Simulation summary

Compound  Symmetry  System  Method  Remark  Theoretical smallest direct gap [eV]  observed
Sc2InAl2N5  C2/m  -  rev-vdW-DF2  -  1.615  -
ReO3-type AlF3  -  +2% biaxial strain parallel to (001)  HSE06@PBE  -  10.55  unstrained AlF3 (R-3c): band gap = 11.0 eV (approximate value)
zinc-blende GaAs  F-43m  under uniaxial strain of +2% in the [110] direction  GGA-PBE  doubtful: the gap is so narrow that the bands may be crossed or inverted  0.069  unstrained GaAs (F-43m): band gap = 1.42 eV (300 K, bulk)
antifluorite Rb2Se  Fm-3m  -  GW (G0W0@PBE)  -  3.618  -
MgCdHgTe3  P3m1  -  DFT-LDA  -  0.509  -
CdS  F-43m  in the CdSe lattice  GW (G0W0@PBE)  -  1.351  unstrained CdS (P63mc): band gap = 2.4 eV (bulk)
BaSrTi2O6  P4mm  -  GGA-PBEsol  -  2.246  BaSrTi2O6 (alloy, Pm-3m): smallest direct gap = 3.96 eV (film, optical transmittance)
wurtzite ZnO  P6_3mc  uniaxial ε_[1-100] = +1.6%, ε_⊥ = 0  HSE06@PBE  -  2.413  unstrained ZnO (P63mc): band gap = 3.37 eV (powder, 10 K, photoluminescence)
CdSnO3  R32  -  GGA-PBE  -  0.691  CdSnO3 (Pnma): band gap = 3.0 eV (powder)
TiGeO4  Cmmm  -  LDA (VWN)  -  1.162  -
Pb2GaTaN4  P4mm  pressure: 3 GPa  GGA-PBEsol  -  0.793  -
cubic perovskite KSnI3  Pm-3m  -  WC  -  0.227  -
rhombohedral BaTiO3  R3m  under uniaxial strain of -4.5% in the [0001] direction  PBE0  -  4.208  unstrained BaTiO3 (P4mm): smallest direct gap = 3.05 eV (298 K, optical absorption)
Ta2O5  Cmmm  +0.8% biaxial strain in the (001) plane  HSE06@PBE  -  4.593  unstrained Ta2O5 (Amm2): band gap = 4.0 eV (powder, diffuse reflectance)
Ti2Si3C5  P3m1  pressure: 10 GPa  HSE  -  2.035  -
CsRbMg2F6  P-6m2  -  HSE06@PBE  -  8.554  -
In2AlGaAs4  P3m1  -  HSE  -  0.823  -
CsCl-type TlBr  Pm-3m  -  DFT-LDA  -  1.350  smallest direct gap = 3.02 eV
Mg2CdZn2O5  R3m  -  HSE  -  2.089  -
In3P2As  Pmm2  -2% biaxial strain in the (001) plane  PBE0  -  1.683  -
cubic Li2S  -  +2.4% biaxial strain parallel to (110)  GW (G0W0@LDA)  -  5.705  -
rock-salt RbCl  Fm-3m  at 1.5 GPa  GGA-PBEsol  -  5.027  RbCl (Fm-3m) at ambient pressure: band gap = 8.3 eV
SnSi7C8  P3m1  -  HSEsol  -  3.443  -
Cs2Cu2TiSe4  P42/mcm  at 0.5 GPa  r²SCANh  -  2.478  -